Calculated properties

Calculations on TaNi2Ga in Fm-3m with DFT-LDA yield a volume of 13 Å³/atom. Measurements on TaNi2Ga (Fm-3m) find a volume of 13.05 Å³/atom (diffraction).
Calculations on Rb₂LaBiTe₄ in P2/m with DFT-LDA yield a volume of 38 Å³/atom.
With r²SCAN+D3(BJ)-ATM+SOC, we obtain for Ti₃TaIn₂C₂ in P3m1 a volume of 15 Å³/atom.
Calculations on HgZn₃Se₂Te₂ in R3m (+2% uniaxial strain along [1-100]) with r²SCAN+D3(BJ) yield a volume of 27 Å³/atom.
With WC, we obtain for CaScTaPt₂ in I-4m2 a volume of 21 Å³/atom.
With DFT-LDA, we obtain for A15 Nb₃Au a volume of 17 Å³/atom. In experiments on it, the volume is 17.66 Å³/atom (diffraction).
Calculations on In3Ga3N5As in P3m1 with PET-OMat-S (machine-learned potential) yield a volume of 16 Å³/atom.
With DFT (PBEsol), we obtain for CoNiHg₂ in P4/mmm (remark: not the ground state; doubtful: it relaxed to a cell whose proportions differ from the given one's by over 8%) a volume of 15 Å³/atom.
With BEEF-vdW, we obtain for AgSn5 in Cmmm (remark: doubtful: it relaxed to a cell whose proportions differ from the given one's by over 8%) a volume of 27 Å³/atom.
With HSE03, we obtain for PtIr₂Cu₃ in P-6m2 (+1.5% biaxial strain in the (0001) plane) a volume of 14 Å³/atom.
Calculations on wurtzite AlP in P6₃mc (-1% biaxial strain in the (0001) plane) with DFT-LDA yield a volume of 20 Å³/atom.
With DFT (PBEsol), we obtain for Ni₂CuSn in I4/mmm a volume of 13 Å³/atom. In experiments on Ni2CuSn (Fm-3m), the volume is 13.05 Å³/atom (diffraction).
Calculations on SrMg2TeO6 in R-3 (at 7.5 GPa) with r²SCAN+D4 yield a volume of 12 Å³/atom.
Calculations on Ti₆ZnSn₂ in P-62m with DFT (PBEsol) yield a volume of 18 Å³/atom.
With vdW-DF, we obtain for ScIr₂Ga₂ in I4/mmm a volume of 18 Å³/atom.
Calculations on CaBiAsO₆ in P312 (+0.5% biaxial strain in the (11-20) plane) with r2SCAN meta-GGA yield a volume of 13 Å³/atom.
With GAM, we obtain for Cs₂KMoBrF₅ in I4mm (+1.5% biaxial strain in the (001) plane) a volume of 25 Å³/atom.
With SevenNet-l3i5 (machine-learned potential), we obtain for GaAl2BP4 in Pmm2 a volume of 18 Å³/atom.
Calculations on CaMgAsO4F in C2/c with DFT (PBEsol) yield a volume of 12 Å³/atom. When CaMgAsO4F (C2/c) is measured, the volume is 12.11 Å³/atom (diffraction).
Calculations on LuMoO₄Cl in P-1 with DFT (PBEsol) yield a volume of 17 Å³/atom.
With r²SCAN+rVV10, we obtain for Zr₂NbCo₆Sn₃ in Immm a volume of 15 Å³/atom.
Calculations on Al₄NP₂Sb in P-4m2 with r²SCAN+SOC yield a volume of 19 Å³/atom.
With MS-B86bl, we obtain for SrLaAgS₃ in C2/m a volume of 26 Å³/atom.
Calculations on Na₂LiTl₂Br₅ in C2/m with DFT (PBEsol) yield a volume of 29 Å³/atom.
Calculations on Na₃TaSeS₃ in Cm with HISS yield a volume of 29 Å³/atom.
Calculations on Sr2Mg5Ga3 in Amm2 with PET-MAD-S 1.6 (machine-learned potential) yield a volume of 25 Å³/atom.
Calculations on TiWB in Cmcm with TM yield a volume of 12 Å³/atom.
With PET-OMat-S (machine-learned potential), we obtain for TiRh3 in Pm-3m a volume of 14 Å³/atom. Measurements on it find a volume of 13.96 Å³/atom (diffraction).
With HISS, we obtain for B₂AsN in P-4m2 (+1.5% biaxial strain in the (001) plane) a volume of 10 Å³/atom.
Calculations on Ga3Al2N4Sb in R3m with DFT (PBEsol) yield a volume of 14 Å³/atom.
Calculations on Pd₂Si in Fm-3m with MS1 yield a volume of 15 Å³/atom. In experiments on Pd2Si (P-62m), the volume is 13.94 Å³/atom (diffraction).
Calculations on InScAl₃N₅ in R3m (-1.2% uniaxial strain along [0001]) with MACE-MPA-0 (machine-learned potential) yield a volume of 12 Å³/atom.